MgSSeZn in P3m1, no. 156 | PET-MAD-S 1.6 (machine-learned potential) | volume 22.8 Å³ per atom
InGaNSb in Cm | rVV10 | volume 21.6 Å³ per atom
PdNi2 intermetallic in Immm, no. 71 | MEAM (force field) | volume 12.4 Å³ per atom
BaSrPt10 intermetallic in P6/mmm, no. 191 | DFT (PBE) | volume 19.4 Å³ per atom
BrCl5CsRbSn in Imm2, no. 44 | DFT (PBE) | volume 33.7 Å³ per atom
WS2 in Cm | GFN1-xTB (tight binding) | volume 16.9 Å³ per atom [lab value: WS2 (R3m): volume 17.74 Å³/atom (diffraction)]
In2AlSb3 (indium aluminum antimonide) in I-4m2, no. 119 | DFT (PBEsol) | volume 32.7 Å³ per atom
HZO in Cmmm, no. 65 | DFT (PBE) | volume 12.9 Å³ per atom